First-principles data

rutile GeO2 (space group P42/mnm) | SevenNet-l3i5+D3(BJ) (machine-learned potential) | formation energy: -1.71 eV per atom; vs experimental value: formation enthalpy = -580 kJ/mol (α, tetragonal)
Cd8SSeTe6 (space group Pmm2), (100) in-plane biaxial strain of -1% | HSE06@PBE | calculated smallest direct gap: 1.228 eV
Sc2YTiO6 (space group R32), under 5 GPa | GGA-PBE | magnetic moment: 0.10 μB per atom
GaInCu2O4 (space group P-3m1) | PBE+U+D3(BJ) (remark: without LO-TO splitting) | highest zone-center phonon: 703 cm⁻¹
Sr2CuCrF9 (space group P21) | PBE+U | formation energy: -3.31 eV per atom
wurtzite GaP (space group P63mc), +2.4% uniaxial strain along [11-20] | GGA-PBEsol | volume: 20.3 Å³ per atom; vs experimental value: unstrained GaP (F-43m): volume = 20.24 Å³/atom (diffraction)
MoReS3Se (space group P3m1), under 6 GPa | r2SCAN+rVV10 | density of states within about 0.2 eV of the Fermi level: 0.503 states/eV per atom
ZrSi4C5 (space group R3m) | PET-OMat-S (machine-learned potential) (remark: without LO-TO splitting) | highest zone-center phonon: 866 cm⁻¹
TiZrPb2O6 (space group Pmm2) | DFT-LDA | volume: 13.2 Å³ per atom
MnMg3O4 (space group C2/m), uniaxial strain ∥ [001]: +0.75% | GGA-PBEsol | longest distance from Mg to its first shell of neighbours: 2.144 Å | mean transverse strain: -0.171 %
MoTaTe4 (space group P-6m2), (0001) in-plane biaxial strain of +2.4% | rev-vdW-DF2 | density of states within about 0.2 eV of the Fermi level: 0.528 states/eV per atom | energy relative to the unstrained cell: 12.03 meV/atom | mean in-plane stress, positive in tension: 3.121 GPa
orthorhombic ZnSiN2 (space group Pna21) | PBEsol+D3 | calculated band gap: 3.64 eV